Computed values

Lead on the indium site (Pb_In) (site 2 of 7) in In7GaSe6S2 (No. 156) (substituted fraction x = 1/21) was studied in HSE06+D3(BJ) (remark: doubtful), where its calculated widest gap near the Fermi level equals 0.389 eV. A neutral missing silicon atom (v_Si) in Tl2HgSiTe4 (No. 121) (simulation box of 32 atoms) was studied in HSE06, where its calculated widest gap near the Fermi level equals 1.022 eV and its calculated gap between filled and empty levels equals 1.022 eV. A neutral missing magnesium atom (v_Mg) in MgZn2O3 (No. 164) (simulation box of 24 atoms) was studied in LDA, where its calculated widest gap near the Fermi level equals 1.909 eV and its calculated gap between filled and empty levels equals 0.000 eV. Measurements on MgZn2O3 (alloy, P63mc) find a band gap of 3.99 eV (film, optical transmission). Bromine on the tellurium site (Br_Te) (site 3 of 6) in CdZn3STe3 (No. 6) (substituted fraction x = 1/12) was studied in HSE06, where its calculated widest gap near the Fermi level equals 1.253 eV and its calculated gap between filled and empty levels equals 0.000 eV. Within optB86b-vdW, Sn substituting for In (site 2 of 2) in YSc3In2N6 (Pm) (1 in 4) is found to have a calculated widest gap near the Fermi level of 1.200 eV and a calculated gap between filled and empty levels of 0.000 eV. A neutral missing arsenic atom (v_As) (site 6 of 7) in Ga3Al5As7Sb (No. 8) (simulation box of 32 atoms) was studied in HSE06 (remark: doubtful), where its calculated widest gap near the Fermi level equals 0.220 eV. Within PBEsol, Pb6SSe2Te3 (P3m1) is found to have a calculated widest gap near the Fermi level of 0.357 eV and a calculated gap between filled and empty levels of 0.357 eV. A neutral S vacancy (site 6 of 6) in WMo3S6Te2 (Pm) (24-atom cell) was studied in DSH, where its calculated widest gap near the Fermi level equals 0.380 eV and its calculated gap between filled and empty levels equals 0.380 eV.